GeSe2 (germanium(IV) selenide) in I-42d, (110) slab, 10.7 Å film; LDA (remark: doubtful: it includes the strain energy of another functional's geometry); surface formation energy 0.59 J m-2
Ca3CdLa3Pb in R-3m; GGA-PBE; computed band gap 0.00 eV
Sn3Si3N8 in P-6, Bi substituting for Si, 1 in 6; LDA (remark: doubtful: it includes the strain energy of another functional's geometry); substitutional energy 6.75 eV
(100)-oriented ThCr2Si2-type As2LaPd2 surface, 6.4 Å film; RPBE (remark: doubtful: it includes the strain energy of another functional's geometry); surface formation energy 0.81 J m-2
TaN (tantalum(III) nitride), (11-20) film, about 10 Å thick, with V for the outermost Ta; r²SCAN; N(E) within ~0.2 eV of E_F 0.165 states/eV per atom; spin polarization ratio near the Fermi energy -3.87 %; maximum spin magnetic moment on a single atom 1.248 μ_B
(11-20)-oriented AgAl surface in R-3m, 5.8 Å film; GGA-PBEsol; work function Φ 4.03 eV
BiGe2Sb3Te8 in Pm, sheet, 1 layer; HSE06@PBE (remark: doubtful); electron affinity χ 3.99 eV
Pd (palladium), (111) film, about 13 Å thick, with Au for the outermost Pd; GGA-PBEsol; N(E) within ~0.2 eV of E_F 1.345 states/eV per atom
Pt2Cu3 in R-3m, (10-11) surface, 4.6 Å film; PET-MAD-S 1.6 (machine-learned potential); surface formation energy 1.97 J m-2
2H delafossite copper(I) gallium oxide, Zn at the Ga position, 25% Zn; GGA-PBE; total magnetic moment per cell 1 μ_B; maximum spin magnetic moment on a single atom 0.241 μ_B
(11-20)-oriented NNbTa surface in P3m1, 4.7 Å film; BLYP; N(E) within ~0.2 eV of E_F 0.794 states/eV per atom
Pb2S2SnTe in P3m1; GGA-PBE; cell parameter a 4.340 Å; c-axis lattice parameter 10.63 Å
CN2Nb6 in P-3m1; GGA-PBE; N(E) within ~0.4 eV of E_F 0.423 states/eV per atom
(100)-oriented BrI5Rb2Si surface in I4mm, 11.8 Å film; r²SCAN; valence band maximum below the vacuum level 5.89 eV
CdI2-type iron dibromide in P-3m1, sheet, 3 layers; rev-vdW-DF2; work function Φ 5.42 eV
vacancy-ordered double perovskite rubidium hexachlorotitanate(IV), (111) slab, 5.9 Å film; HSEsol; electron affinity χ 4.17 eV
RuNiGeSi in P21; GGA-PBE (remark: without LO-TO splitting); highest optical phonon frequency at Γ 364 1/cm
CoCu in P-6m2; GGA-PBE; N(E) within ~0.2 eV of E_F 0.979 states/eV per atom; mean Fermi speed 3.223 10⁵ m/s; spin polarization ratio near the Fermi energy -66.10 %; maximum spin magnetic moment on a single atom 1.613 μ_B
Mo2SeTe7W2, sheet; MS2; computed band gap 0.00 eV
CN2Ti3 in P-3m1, neutral H interstitial, 48-atom cell; r2SCAN+rVV10; N(E) within ~0.4 eV of E_F 0.335 states/eV per atom
hexagonal CaLi2; PET-MAD-S 1.6 (machine-learned potential); ΔE_f -0.02 eV per atom [experiment: formation enthalpy -8.701 kJ/mol (solution calorimetry in liquid Sn)]
GaLaMg in P31m; r²SCAN; N(E) within ~0.4 eV of E_F 0.418 states/eV per atom
AgAuPd4Sn4 in Pm, Sb at the Sn position (site 3 of 4), 25% Sb; r²SCAN; cell parameter a 5.661 Å; unit-cell parameter b 4.458 Å; c-axis lattice parameter 7.811 Å; ⟨d_NN⟩ (dopant site, 8-fold coordination) 2.917 Å; volume change per atom 0.819 %
TaW, (100) film, about 8 Å thick, with Nb for the outermost Ta; GGA-PBEsol; N(E) within ~0.2 eV of E_F 1.057 states/eV per atom